Calculated properties

Calculations on a neutral Se-on-S antisite in Cd4Se3S (Pm-3m) (32-atom cell) with r2SCAN yield a N(E) within ~0.4 eV of EF of 0.077 states/eV per atom. Calculations on BeTiCTe(11-20) surface (R3m, #160) (5.0-Å-thick slab) with PBEsol (remark: doubtful: the cells may differ in a second way, such as a distortion that only some of them made, so their differences needn't come from the stated change) yield a VBM depth below vacuum of 4.31 eV. With revPBE+D3(BJ), we obtain for Au(111) surface (Fm-3m, #225) (11.8-Å-thick slab) a workfunction of 5.09 eV. Measurements on it find a work function of 5.3 eV (single crystal, (111) face). With r2SCAN+rVV10, we obtain for AgGaSeTe(010) surface (Cm, #8) (4.0-Å-thick slab) a VBM depth below vacuum of 4.41 eV. Calculations on CrTiZrN3(010) surface (Imm2, #44) (4.4-Å-thick slab) with r2SCAN yield a workfunction of 3.09 eV. With MACE-MPA-0 (machine-learned potential), we obtain for ordered In0.5Al0.5As0.5Sb0.5(11-20) surface (R3m, #160) (8.6-Å-thick slab) a surface energy of 0.34 J/m2. With PBEsol, we obtain for substitutional indium on the hafnium site in ordered Zr0.5Hf0.5O2 (P-4m2, #115) (on 1 of 4 sublattice sites) (remark: doubtful) a substitution energy of 8.25 eV. Calculations on GaAl2N3(11-20) surface (P3m1, #156) (4.7-Å-thick slab) with GLLB-SC yield a theoretical electronic band gap of 3.79 eV. As measured, GaAl2N3 (alloy, P63mc) has a band gap of 4.87 eV (film, optical transmittance and reflectance). Calculations on omega-Zr (P6/mmm) with vdW-DF-cx (remark: doubtful) yield a mean magnitude of the group velocity on the Fermi surface of 3.013 10⁵ m/s. Calculations on orthorhombic BaI2(001) surface (16.3-Å-thick slab) with rSCAN yield a VBM depth below vacuum of 6.27 eV. With SevenNet-l3i5+D3(BJ) (machine-learned potential), we obtain for BaTa2O6(100) surface (Pbam, #55) (9.1-Å-thick slab) a surface energy of 0.99 J/m2. With r2SCAN, we obtain for PdPtSTe (R3m, #160) (remark: doubtful: it includes the strain energy of another functional's geometry) an enthalpy of formation of -0.28 eV atom⁻¹.